First-principles data

Task: estimate the DFT-HSE06 result for rhombohedral SrAsH (R3m, No. 160) (-0.75% biaxial strain parallel to (0001)).
Answer: V/N 22.2 Å^3/atom

Task: estimate the rVV10 result for monoclinic C3H3IN2O3 (P21/m, No. 11) (under 3 GPa).
Answer: V/N 11.0 Å^3/atom

Measurements on unstrained Cu3AsS4 (Pmn21) find a volume of 18.37 Å³/atom (diffraction).
Q: What does DFT-PBEsol give for Cu3AsS4 (P-43m) (+1% uniaxial strain along [001])?
A: The V/N is 17.9 Å^3/atom.

Q: What does DFT-r2SCAN give for BaIrGeO6 (P312)?
A: The unit-cell parameter a is 5.127 Å, the cell parameter along the c axis is 5.795 Å, the crystal density is 6.269 g/cm^3, the ⟨dNN⟩ is 1.997 Å, the shortest Ba–neighbor distance in the first coordination shell is 2.678 Å and the maximum first-shell bond length around barium is 2.678 Å.